{"formula": "Cu3Al", "sg": "Pmmn", "case": "(001) surface", "xc": "r2SCAN", "surface energy [J/m^2]": 1.45}
{"formula": "CsTi12Mo3C12O6", "sg": "P-62m", "xc": "r2SCAN", "volume per atom [A^3/atom]": 12.1}
{"formula": "ZnBeSi2N4", "sg": "Pc", "xc": "HSEsol", "formation enthalpy [eV/atom]": -1.18}
{"formula": "C40 titanium disilicide", "sg": "P6_222", "case": "(10-11) face", "xc": "r2SCAN", "remark": "on (10−11), next to Si and Ti", "adsorption energy ΔE_ads of H2 dissociated into neighboring fragments, calculated with r2SCAN [eV]": -0.08}
{"formula": "lithium nitride hydride", "sg": "I4_1/a", "xc": "HSE06", "calculated electronic band gap [eV]": 3.01}
{"formula": "wurtz-kesterite Li2ZnSnS4", "case": "(230) face", "xc": "r2SCAN", "surface energy [J/m^2]": 0.45}
{"formula": "Mg3Nb6O11", "sg": "P-3m1", "xc": "r2SCAN+rVV10", "modulus of elasticity in shear [GPa]": 95, "Young's modulus [GPa]": 246}
{"formula": "RbHfON", "sg": "P4/nmm", "case": "(001) face", "xc": "r2SCAN+rVV10", "surface energy [J/m^2]": 0.33}
{"formula": "Ti2TaSi2", "sg": "P4/mbm", "xc": "r2SCAN", "compression modulus [GPa]": 175}
{"formula": "KCoB3O6", "sg": "C222_1", "xc": "r2SCAN", "calculated electronic band gap [eV]": 2.22}
{"formula": "silver metaantimonate", "sg": "Pn-3", "case": "element: Ag, temperature: 600, vacancies: 0", "xc": "PET-MAD corrected by r2SCAN, by classical dynamics", "log₁₀ D*_Ag (600 K, perfect crystal, value or upper limit) [log₁₀ of cm²/s]": -5.05, "log10 partial ionic conductivity of silver at 600 K with no defects introduced (DFT-corrected force-field MD, value or upper bound) [S/cm]": -0.13, "activation energy for Ag diffusion in the perfect crystal from MD with a DFT-corrected potential [eV]": 0.13}
{"formula": "Li2ScMg15Ge9", "sg": "F222", "xc": "r2SCAN", "calculated electronic band gap [eV]": 0.00}
{"formula": "Cs3CuMgSF4", "sg": "P21/m", "xc": "HSE06", "calculated electronic band gap [eV]": 3.23}
{"formula": "MgHfN2", "sg": "I4_1/amd", "case": "(001) face", "xc": "r2SCAN+rVV10", "ionization potential (semilocal DFT) [eV]": 4.48, "semilocal electron affinity χ = E_vac − EC [eV]": 3.33}
{"formula": "LiZn2AlO4", "sg": "Pmn2_1", "xc": "HSE06", "volume per atom [A^3/atom]": 11.0}
{"formula": "Mg10Cd4SnTe16", "sg": "Pma2", "case": "silver at an interstitial site (Ag_i)", "xc": "r2SCAN+rVV10", "volume occupied by a single inserted Ag atom [Å3]": 25.5, "total magnetic moment of the cell with one extra Ag atom relative to the pristine cell [μB]": 0.00}
{"formula": "mercury indium selenide", "sg": "Fd-3m", "xc": "r2SCAN+rVV10", "modulus of elasticity in shear [GPa]": 17, "Young's modulus [GPa]": 46}
{"formula": "Hf6Hg4C5", "sg": "C2/m", "case": "(001) face", "xc": "r2SCAN", "vacuum work function [eV]": 4.43}
{"formula": "YNbO4", "sg": "I41/amd", "measured": "YNbO4 (C2/c): band gap = 4.1 eV", "xc": "HSE06", "calculated electronic band gap [eV]": 5.69}
{"formula": "Y3Si", "sg": "P4_2/n", "xc": "r2SCAN", "volume per atom [A^3/atom]": 27.4}
{"formula": "BaCaAgIO6", "sg": "Cm", "xc": "HSE06", "calculated direct band gap [eV]": 3.88, "density [g cm⁻³]": 5.96}
{"formula": "Mg2CdSb2", "sg": "Ibca", "xc": "r2SCAN", "formation enthalpy [eV/atom]": -0.36}
{"formula": "lithium iridate", "sg": "P2_1/m", "measured": "Li2IrO3 (C2/m): band gap = 0.34 eV (optical conductivity onset)", "xc": "HSE06", "calculated direct band gap [eV]": 1.57, "calculated E_gap with SO coupling [eV]": 1.40}
{"formula": "tantalum orthoborate", "sg": "I4_1/amd", "xc": "HSE06", "calculated electronic band gap [eV]": 5.26}
{"formula": "Ba4CaSi2Sb", "sg": "I4/mcm", "case": "neutral calcium monovacancy (V_Ca), μ_Ca at the Ca-rich limit", "xc": "r2SCAN", "formation energy [eV]": 0.16}
{"formula": "Hf9Ge5", "sg": "I4/mcm", "case": "spin polarisation off", "xc": "r2SCAN", "formation enthalpy [eV/atom]": -0.69}
{"formula": "ThMo6Se6S2", "sg": "R-3", "xc": "r2SCAN+rVV10", "calculated electronic band gap [eV]": 0.94}
{"formula": "Rb4NaLi3O4", "sg": "Cm", "xc": "HSE06", "calculated electronic band gap [eV]": 3.66}
{"formula": "LaMgZnTaO6", "sg": "P4_2/n", "case": "(120) face", "xc": "r2SCAN", "surface energy [J/m^2]": 1.47}
{"formula": "ordered AgMg0.5Cd0.5I3", "sg": "R3", "case": "ion: Mn2+", "xc": "a hybrid's calculation of manganese's light (HSE06 ΔSCF on r2SCAN+U's structure, scaled to measurement)", "photon energy of Mn(II) emission [eV]": 1.86}
{"formula": "ordered Zr0.0625Ti0.9375O2", "sg": "I-4m2", "case": "(100) face, on: cation", "xc": "r2SCAN", "H2O adsorption energy (ΔE_ads) at a cationic metal or metalloid center [eV]": -0.82, "NH3 adsorption energy (ΔE_ads) at a cationic metal or metalloid center [eV]": -1.11, "ΔΔE_ads(H2O − NH3) at a metal/metalloid ion site [eV]": 0.29}
{"formula": "ScAsTe", "sg": "P213", "xc": "r2SCAN", "magnetization M [μ_B/atom]": 0.00}